When P substituting for O (site 1 of 3) in UO3 in P212121 (1 in 24) is calculated with r²SCAN (remark: doubtful: it includes the strain energy of another functional's geometry), the ΔE$_{sub}$ is 5.06 eV.

When the Heusler Rh$_2$NiSn (110) surface (6.5-Å-thick slab) is calculated with HSE12, the D(E) averaged from about 0.2 eV below to about 0.2 eV above E$_F$ is 0.190 states/eV per atom, the spin polarisation near the Fermi level is 51.91 % and the maximum local spin moment is 1.468 μ_B.

We ran HSE06+D3(BJ) on the point defect As$_{\mathrm{S}}$ (site 2 of 3) in trigonal Hf$_3$Sn$_2$S$_3$Se$_7$ in P3m1 (1 out of 9) (remark: doubtful) and found that its calculated maximum gap around the Fermi energy is 0.877 eV.

When the trigonal ordered In$_{0.5}$Ga$_{0.5}$P$_{0.5}$Sb$_{0.5}$ (11-20) surface in P3m1 (4.2-Å-thick slab) is calculated with r2SCAN+D3(BJ), the electron affinity is 3.82 eV.

When the orthorhombic ScNiGa$_2$ (001) surface in Cmcm (12.8-Å-thick slab) is calculated with HSE06, the work function is 4.20 eV.

When a (100) film of Ta$_4$Cr (~7 Å thick ({210} of the parent cubic lattice), outermost Ta replaced by Nb) is calculated with SCAN+rVV10, the calculated E$_g$ is 0.00 eV.

When the point defect Cl$_{\mathrm{Te}}$ in tetragonal Zr$_5$Te$_4$ in I4/m (1 out of 12) is calculated with PBEsol, the D(E) averaged from about 0.4 eV below to about 0.4 eV above E$_F$ is 0.620 states/eV per atom.

We ran LDA on monoclinic Cu$_5$Pd$_3$Sn$_3$ in Cm (remark: doubtful: it includes the strain energy of another functional's geometry) and found that its formation energy referenced to the C2/m phases of Pd$_8$Sn$_3$ and Cu$_8$Sn$_3$ is -61.20 meV/atom.

We ran LDA on Pd substituting for Cu in CoAuCuSn3 in P-3m1 (1 in 6) (remark: doubtful: it includes the strain energy of another functional's geometry) and found that its ΔE$_{sub}$ is -0.93 eV.

When rhombohedral AcTlSe$_2$ in R-3m is calculated with r²SCAN (remark: doubtful), the CBM effective mass is 0.88 m0.

When the point defect La$_{\mathrm{Ca}}^{×}$ in tetragonal CaLa$_2$Zn in P4/mmm (cell size N$_{atoms}$ = 32) is calculated with r²SCAN, the mean outward displacement of first-shell atoms from the defect site is -0.059 angstrom and the maximum change in position of a host atom is 0.075 angstrom.

When orthorhombic HgSe (mercury(II) selenide) in Pnma is calculated with r2SCAN+D3(BJ), the bulk modulus B is 22 GPa. When HgSe (F-43m) is measured, the bulk modulus is 50 GPa.